Simulation summary

We ran DFT (PBEsol) on AlGa5As6 (P31m, no. 157) and found that its bulk modulus is 71 GPa.
When Ti4V4Mn4Fe3Co (I4mm) is calculated with SevenNet-0 (machine-learned potential), the bulk modulus is 201 GPa.
When ordered As2S1.5Se1.5 (Cm, no. 8) is calculated with MACE-MPA-0+D3(BJ) (machine-learned potential), the bulk modulus is 24 GPa.
When Cd3HgSe4 (P-43m) is calculated with Stillinger-Weber (force field), the bulk modulus is 53 GPa.
We ran DFT (PBE) on ordered K2.5Na0.5AuO (I4/mmm, no. 139) and found that its bulk modulus is 23 GPa.
We ran PET-OMat-S (machine-learned potential) on ordered Ge0.5Sn1.5SiN4 (Pm, no. 6) and found that its bulk modulus is 146 GPa.
We ran PET-MAD-S 1.6 (machine-learned potential) on ordered PbGe0.5Si4.5C6 (P3m1, no. 156) and found that its bulk modulus is 195 GPa.
When ordered Sn0.75Si0.25 (Fmm2, no. 42) is calculated with r2SCAN meta-GGA, the bulk modulus is 47 GPa.
We ran DFT (PBE) on Co2PtPd (Pmmm) and found that its bulk modulus is 196 GPa.
When ordered GaSb0.75P0.25 (P-43m, no. 215) is calculated with DFT (PBEsol), the bulk modulus is 58 GPa.
When ordered Al0.75In0.25P0.5As0.25Sb0.25 (Pmm2, no. 25) is calculated with DFT (PBE), the bulk modulus is 63 GPa.
When ordered Zn0.5Cd0.5Te (P-4m2, no. 115) is calculated with RPBE, the bulk modulus is 34 GPa.
When chalcopyrite AgGaTe2 is calculated with PET-OMat-S (machine-learned potential), the bulk modulus is 40 GPa. Experimentally, AgGaTe2 (I-42d) has a bulk modulus of 41.2 GPa (by x-ray diffraction under pressure, on a powder).
When Al2GaN3 (Cmc21, no. 36) is calculated with DFT (PBEsol), the bulk modulus is 197 GPa.
When ordered In0.5Al0.25Ga0.25P0.75As0.25 (Cm, no. 8) is calculated with MACE-MPA-0 (machine-learned potential), the bulk modulus is 75 GPa.
We ran DFT (PBEsol) on HfSnS4 (Imma, no. 74) and found that its bulk modulus is 41 GPa.
When Y4ScInN6 (Cm) is calculated with PET-OMAD-S+D3(BJ) (machine-learned potential), the bulk modulus is 172 GPa.
When HfGeO4 (C2/m, no. 12) is calculated with MACE-MPA-0 (machine-learned potential), the bulk modulus is 141 GPa. Experiment gives HfGeO4 (I41/a) a bulk modulus of 242 GPa.
When LaYTaNbO8 (C2, no. 5) is calculated with MACE-MPA-0 (machine-learned potential), the bulk modulus is 128 GPa.
When fcc Ag is calculated with DFT (PBE), the bulk modulus is 92 GPa. In the lab, Ag (Fm-3m) shows a bulk modulus of 103.8 GPa (300 K, adiabatic).
When S (Pm-3m, no. 221) is calculated with r2SCAN meta-GGA, the bulk modulus is 92 GPa. When S (orthorhombic, Fddd) is measured, the bulk modulus is 7.7 GPa.
We ran SevenNet-l3i5+D3(BJ) (machine-learned potential) on BaTa2O6 (Pbam, no. 55) and found that its bulk modulus is 128 GPa.
We ran PET-OMAD-S (machine-learned potential) on Ru3Al2Si (P-3m1, no. 164) and found that its bulk modulus is 222 GPa.
We ran DFT (PBEsol) on LiAg3H4F8 (R-3m) and found that its bulk modulus is 43 GPa.